Cu2HgSnSe2Te2 (Fmm2), neutral Se-on-Te antisite, 32-atom cell, from the pure elements by BEEF-vdW (remark: doubtful: it includes the strain energy of another functional's geometry) → E_form -0.5 eV
zinc blende MgSe (F-43m, No. 216), Mn_Mg, substituted fraction x = 1/27 by AM05 (remark: doubtful: it includes the strain energy of another functional's geometry) → substitution energy 2.1 eV
CdSnS2 (P4/mmm), Ga substituting for Sn, 1 in 8 by SCAN (remark: doubtful: it includes the strain energy of another functional's geometry) → substitution energy 0.0 eV
ordered Mg0.75Hg0.25Se (Pmn21, No. 31), Bi_Hg, substituted fraction x = 1/4 by r2SCAN → substitution energy 1.3 eV
Ca4Sr3 (I4/mmm, No. 139) by HSE06 → calculated VBM–CBM gap 0.0 eV
ZnSrO2 (P3121, No. 152), (10-10) surface, d_slab = 6.5 Å by HISS → calculated VBM–CBM gap 4.0 eV [measured: ZnSrO2 (Pnma): band gap = 3.95 eV (nanostructure, optical absorption edge)]
TiCoIr (Imma) by PBEsol → formation energy -0.4 eV per atom
Pd6La2P, (0001)-oriented film, ~11 Å thick, indexed on the ordered crystal's axes, outermost Pd replaced by Cu by HSEsol (remark: doubtful: this k-mesh is coarse for a metal) → work function 3.7 eV
ScY2C (C2/c, No. 15) by PBEsol (remark: doubtful: it relaxed to a cell whose proportions differ from the given one's by over 8%) → volume 23 Å^3/atom
MgPd7As2Te2 (I4/mmm), P substituting for As, 1 in 4 by PBEsol → substitution energy -0.4 eV
CaH2O2 (P21/c), neutral O vacancy (4-fold site), 40-atom cell by r2SCAN+D3(BJ) → calculated largest spacing between adjacent energy levels near the Fermi level 4.911 eV, calculated highest occupied to lowest unoccupied eigenvalue gap 4.911 eV
Ru2SrGeP (I4mm, No. 107), Ca_Sr, doped with 11.1% calcium by r2SCAN+D3(BJ)-ATM → average DOS within approximately ±0.4 eV of the Fermi level 0.428 states/eV per atom
Ta2W, (001) film, about 10 Å thick by vdW-DF3-opt2 → work function 4.3 eV
Ag3Rb2FrSb2 (R-3m, No. 166), V_Fr[0], simulation box of 32 atoms by AM05 (remark: doubtful) → total magnetic moment per cell 0.001 μ_B, largest local magnetic moment (spin contribution) 0.000 μ_B
TiO2 (C2/c, No. 15) by r2SCAN (remark: doubtful: it includes the strain energy of another functional's geometry) → formation energy -3.2 eV per atom [measured: TiO2 (phase not stated): formation enthalpy = -945.4 kJ/mol]
In3Al5Sb4As4 (Cm, No. 8) by SCAN (remark: doubtful: it includes the strain energy of another functional's geometry) → formation energy -0.2 eV per atom
SnGeS2Se2 (P21/m, No. 11) by LDA (remark: doubtful: it includes the strain energy of another functional's geometry) → formation energy -0.3 eV per atom
Pb4GeSe5 (I4, No. 79), (100) surface, d_slab = 9.5 Å by SevenNet-0 (machine-learned potential) → surface formation energy 0.2 J m⁻²
Ru2YLaSi2 (P4mm, No. 99) by HSE06 → bulk modulus 88 GPa
Pd4CaP2 (P42/mnm, No. 136) by r2SCAN+D3(BJ) → formation energy -0.8 eV per atom
Zn3HgS3Se (Cm, No. 8) by HSE06 → calculated VBM–CBM gap 1.2 eV
PbO2 (Pnma, No. 62), (001) surface, d_slab = 8.5 Å by r2SCAN (remark: doubtful: the cells may differ in a second way, such as a distortion that only some of them made, so their differences needn't come from the stated change) → IP 8.3 eV
Al4CuNi3 (Pmmm, No. 47) by HSE12 → average DOS within approximately ±0.4 eV of the Fermi level 0.226 states/eV per atom
BiAu3Sr4 (I4/mmm, No. 139) by r2SCAN → average DOS within approximately ±0.4 eV of the Fermi level 0.487 states/eV per atom
Hg4CdZnSe2Te4 (C2, No. 5) by HSE06 → calculated VBM–CBM gap 2.0 eV
Mo3PbO8 (Immm) by HSE06 (remark: doubtful: it includes the strain energy of another functional's geometry) → mixing energy relative to PbO2 and MoO2 in the P42/mnm structure -7.521 meV/atom
Ge3O4 (Pbam, No. 55), (010) surface, d_slab = 16.7 Å by r2SCAN+rVV10 → IP 5.9 eV
Y5Zr3N8 (R-3m) by r2SCAN → average DOS within approximately ±0.4 eV of the Fermi level 0.207 states/eV per atom
TiCuTlTe3 (P21/m, No. 11), (010) surface, d_slab = 5.8 Å by r2SCAN → work function 4.9 eV
PdCo3Ti4 (R-3m, No. 166), (11-20) surface, d_slab = 10.6 Å by r2SCAN (remark: doubtful) → magnetic moment 0.2 μ_B/atom
Al3Y2Si2 (C2/m, No. 12), Hf_Y, substituted fraction x = 1/8 by PET-OMat-S (machine-learned potential) → substitution energy 0.6 eV
cubic HfCs2Br6, (111) surface, d_slab = 6.2 Å by HSE06 → CBM depth below vacuum 2.4 eV